Simulation summary

FeSeS [P213], (100) surface, no spin
functional: r²SCAN+rVV10
ionization energy: 5.2 eV

chalcopyrite BeSiAs2 [I-42d]
functional: r2SCAN
density: 4.09 g/cm³
energy above competing phases: -116 meV/atom
cohesive energy: 3.84 eV/atom

orthorhombic Pt2B [#58]
functional: r2SCAN
bulk modulus: 240 GPa

BiCuO3 [Pnma], temperature: 300
functional: Boltzmann equation in PET-MAD, on a structure that the potential relaxed and DFT didn't
share of the lattice thermal conductivity that is tunnelling between modes at 300 K by the Boltzmann equation in a learned potential: 6.16 %
share of the heat-carrying phonons' scattering that is by four-phonon collisions at 300 K by the Boltzmann equation in a learned potential: 11.6 %
free path beyond which half of the heat is carried at 300 K by the Boltzmann equation in a learned potential: 23.8 nm
lattice thermal conductivity along a at 300 K by the Boltzmann equation in a learned potential: 2.66 W/(m K)
lattice thermal conductivity along b at 300 K by the Boltzmann equation in a learned potential: 4.76 W/(m K)
lattice thermal conductivity along c at 300 K by the Boltzmann equation in a learned potential: 2.83 W/(m K)

orthorhombic Mg2HgPo3 [#43]
functional: HSE06
calculated least direct gap: 0.72 eV

monoclinic Lu2W3O12 [#15]
functional: r²SCANh, of the electrons alone, at long wavelengths
birefringence: 0.045
refractive index: 1.962

HoPdGa [Pnma], (100) surface
functional: r2SCAN
surface energy: 1.4 J/m²

rhombohedral Cs6ZnTl6Ge6 [#166]
functional: r2SCAN
volume: 43 Å³ per atom

monoclinic NaSrCaGeN3 [#12]
functional: r2SCAN
formation energy: -0.7 eV per atom

cubic SnBi3 [#229]
functional: r²SCAN+rVV10, from the Fermi surface
mean plasma frequency: 8.22 eV

monoclinic Na3Li3Lu4O9 [#11]
functional: HSE06
magnetic moment: 0.0 μB per atom

Sc2Ti3Ni4ZnSn5 [Imm2]
functional: r2SCAN
volume: 18 Å³ per atom

tetragonal RuTa2O6 [#136]
functional: r²SCAN, of the electrons alone, at long wavelengths
birefringence: 0.361
refractive index: 2.835

MnNb3S6 [P6322]
functional: r2SCAN
density: 4.73 g/cm³
energy above competing phases: -16 meV/atom
cohesive energy: 5.35 eV/atom
states at Fermi level: 0.33 per eV per atom
measured: density = 4.78 g/cm³ (X-ray)

rhombohedral ScWN3 [#148]
functional: r2SCAN
formation energy: -1.1 eV per atom

cubic Cu3TaTe4 [#215]
functional: r2SCAN
density: 6.91 g/cm³
energy above competing phases: -91 meV/atom
cohesive energy: 3.92 eV/atom

PbSn2S6 [P-31m]
functional: HSE06+D3
calculated band gap: 1.2 eV

tetragonal MgBeS2 [#122]
functional: DD-r²SCANH
calculated band gap: 5.0 eV

B2 TaMo, wavelength: 633, thickness: 10
functional: r²SCAN, from the optical spectrum
plasma energy of the free electrons: 8.05 eV

Ni2Cr2Ge2O9 [P-3c1], (01-12) surface
functional: r²SCAN+U
surface energy: 1.5 J/m²

tetragonal ordered Ge0.5Si0.5C [#115]
functional: r2SCAN
density: 4.66 g/cm³
energy above competing phases: 200 meV/atom
cohesive energy: 5.89 eV/atom

cubic BAs [#216], carriers: holes
functional: a model fitted to full electron-phonon transport (PBEsol, on bands fitted to HSE06's, with spin-orbit coupling)
best power factor with holes, as a mean over directions, by a model fitted to full matrix elements: 100 μW/(cm K²)

cubic La6MgIn [#225]
functional: PBEsol
logarithmic mean energy of the phonons that couple: 6.2 meV
London penetration depth without defects: 81 nm
coherence length without defects: 31 nm
spread of the superconducting gap over the Fermi surface: 17 %
product of λ and the phonons' mean square energy: 67 meV²

tetragonal TiTa4Fe6Sb5 [#82]
functional: r2SCAN
density: 10.81 g/cm³
energy above competing phases: 82 meV/atom
cohesive energy: 4.96 eV/atom
states at Fermi level: 0.11 per eV per atom

(10-10)-oriented hexagonal WO3 surface [#176]
functional: r²SCAN+U
surface energy: 0.2 J/m²

hexagonal Ba3HfTa2Se9 [#194], gap: HSE06, wavelength: 248, period: 100, width: 30, height: 150
functional: Meep, on r²SCAN+U with the gap of HSE06
wire-grid extinction ratio at 248 nm: 29.9 dB
wire-grid transmittance at 248 nm: 46 %

monoclinic NiWO4 [#13]
functional: r²SCAN+U
calculated least direct gap: 3.29 eV
measured: NiWO4 (P2/c): smallest direct gap = 3.0 eV (nanostructure, UV-Vis-NIR absorbance)

TlSbSe2 [C2/c]
functional: r²SCAN+rVV10
volume: 30 Å³ per atom
measured: TlSbSe2 (Cmmm): volume = 28.21 Å³/atom (diffraction)

trigonal Pb2GeTeSe2 [#156]
functional: r²SCAN+rVV10
density: 7.52 g/cm³
energy above competing phases: 41 meV/atom
cohesive energy: 3.46 eV/atom

trigonal Mn3CoNi2 [#164]
functional: r2SCAN
volume: 12 Å³ per atom

trigonal ordered Zr0.8Ti0.2O [#157]
functional: r²SCAN+U
calculated band gap: 0.1 eV

rhombohedral K9Na3HgBe5F24 [#146]
functional: r2SCAN
formation energy: -3.1 eV per atom